First-principles data

Experimentally, TaAlO4 (C2/m) at ambient pressure has a volume of 11.73 Å³/atom (diffraction). With DFT-PBE, we obtain for TaAlO$_{4}$ in P$\bar{4}$m2, #115 (under 16 GPa) a volume per atom of 9.4 Å3/atom.

Calculations on GaYSc$_{2}$As$_{4}$ in Pmmm, #47 (under 5 GPa) with DFT-r2SCAN yield an electronic DOS in a window of about ±0.2 eV centered on the Fermi energy of 0.138 states/eV per atom.

With MACE-MPA-0 (machine-learned potential), we obtain for ZrWN2 in P-6m2 an E$_{f}$ of -0.77 eV/atom.

Calculations on an atomically thin sheet of MoW$_{2}$Se$_{6}$ with DFT-PBEsol yield an IP of 5.23 eV.

With PET-OMat-S (machine-learned potential), we obtain for CoIrSi$_{4}$ in P4/mmm, #123 a bulk elastic modulus of 168 GPa.

Calculations on Hf$_{2}$Mg$_{3}$O$_{7}$ in Cmc2$_{1}$, #36 with vdW-DF-C09 yield a computed electronic band gap of 4.52 eV.

Calculations on cubic Laves phase PbAu$_{2}$ (+0.8% (001) biaxial strain) with DFT-r2SCAN (remark: doubtful: the k-mesh, or the interpolation on it, may be too coarse) yield a crystal density of 15.23 g/cc and a relative change in the (001) interplanar spacing of -0.961 %.

Calculations on YHF$_{2}$ in P4/mmm, #123 with DFT-PBE yield an E$_{f}$ of -2.85 eV/atom.

Calculations on ThPt in Cmcm with DFT-PBEsol yield an E$_{f}$ of -1.15 eV/atom.

Calculations on MgLiH$_{2}$ in P4/mmm, #123 (under 10 GPa) with PET-OMAD-S (machine-learned potential) yield a Voigt–Reuss–Hill shear modulus of 20.63 GPa, a Hill Young's modulus E$_{H}$ of 56.26 GPa, a c$_{11}$ of 135.9 GPa, a c$_{12}$ of 58.17 GPa, a c$_{13}$ of 30.83 GPa and a c$_{33}$ of 114.9 GPa.

With DFT (LDA), we obtain for an atomically thin sheet of Bi$_{3}$SbSeSTe$_{4}$ (remark: doubtful) an electron affinity (EA) of 4.67 eV.

With DFT (LDA), we obtain for Ag5PdSn2 in Pmm2 a crystal density of 10.72 g/cc, a ⟨d$_{NN}$⟩ of 2.822 angstrom, a length of lattice vector a of 4.661 angstrom, a b-axis length of 5.743 angstrom, a c-axis lattice parameter of 5.111 angstrom and an average distance from the Pd site to its 12 nearest neighbors of 2.885 angstrom.

With MACE-MPA-0+D3(BJ) (machine-learned potential), we obtain for Bi2Sb2Se3Te3 in R3m (+2% biaxial strain in the (0001) plane) a volume per atom of 30.5 Å3/atom.

With DFT-PBEsol, we obtain for NaCl-type NaBr (under 1.5 GPa) a direction-averaged hole mass m$_{h}$ (harmonic mean) of 0.896 m_0.

Calculations on RbMnZrF7 in Cmcm with DFT-r2SCAN yield a computed band gap on the k-point mesh, which may exceed the true gap (0 if below 0.1 eV) of 3.84 eV.

With SCAN, we obtain for CoPtSi$_{4}$ in R$\bar{3}$m, #166 (remark: doubtful: it includes the strain energy of another functional's geometry) an E$_{f}$ of -0.51 eV/atom.